When the (001) surface of ZrSe2S (P21/m) is calculated with the study of adsorption in HSE06+D4 (starting from r²SCAN+rVV10's structures), the ΔE_H* (HSE06+D4) is 0.75 eV.
When pyrite-type SiN2 is calculated with DFT (r2SCAN), the K_0 is 351 GPa. Experiment gives it a bulk modulus of 354 GPa.
We ran the study of a defect (r²SCAN+rVV10, against HSE06's band edges) on H at an interstitial site (H_i) in BeGeSb2 (I-42d) and found that its defect formation energy at mid-gap under the most favorable growth conditions is 1.96 eV.
We ran the study of adsorption in HSE06+D4 (starting from r²SCAN's structures) on the (100) weberite strontium pyroantimonate surface and found that its ΔE_H* (HSE06+D4) is -3.956 eV.